Simulation summary

| formula | symmetry | case | method | remark | result | experimental value |
|---|---|---|---|---|---|---|
| hexagonal zinc silicon nitride | P-6m2, no. 187 | - | DFT-LDA | - | formation enthalpy 0.08 eV per atom | - |
| rhombohedral Co2Ni3Si10 | R-3m, no. 166 | +1.6% (0001) biaxial strain | GFN1-xTB (tight binding) | - | E(ε) − E(0) 4.048 meV atom⁻¹; mean in-plane normal stress in the tension-positive convention 2.637 GPa | - |
| monoclinic TiVSi4 | P2/c, no. 13 | uniaxial strain ε = +2% along [100] | r2SCAN meta-GGA | - | longest Ti bond length in the first coordination shell 2.767 angstrom; average strain perpendicular to the loading direction -0.510 % | - |
| orthorhombic Y5Fe5Cd | Cmcm, no. 63 | - | DFT (PBE) | - | unit cell dimension a 4.288 angstrom; b lattice parameter 10.24 angstrom; lattice parameter c 20.75 angstrom | - |
| rhombohedral scandium aluminate | R32, no. 155 | - | PW91 | doubtful: it includes the strain energy of another functional's geometry | formation enthalpy -3.30 eV per atom | - |
| InGaS2 | P-3m1 | -1.5% biaxial strain in the (0001) plane | HSE06@PBE | - | calculated minimum direct energy gap 2.126 eV | - |
| K2VNbO6 | Pm | - | DFT (PBEsol) | - | mean V-site bond distance (CN = 6) 2.080 angstrom | - |
| half-Heusler titanium nickel tin | - | - | SevenNet-0+D3(BJ) (machine-learned potential) | - | V/N 16.9 A^3/atom | volume 17.44 Å³/atom (diffraction) |
| Hg3S2Se | P3m1 | - | rSCAN | - | formation enthalpy -0.22 eV per atom | - |
| bcc gold | - | - | PET-MAD-S 1.6 (machine-learned potential) | - | V/N 17.8 A^3/atom | Au (Fm-3m): volume 16.88 Å³/atom (293 K, diffraction) |
| Cs2CrCl4 | I4/mmm | - | DFT (PBE) | - | net magnetization 0.57 Bohr magnetons per atom | - |
| ReSSe | - | isolated sheet | DFT (PBEsol) | - | density of states within about 0.2 eV of the Fermi energy 0.540 states/eV per atom; average in-plane Young's modulus of the sheet 131.8 N/m | - |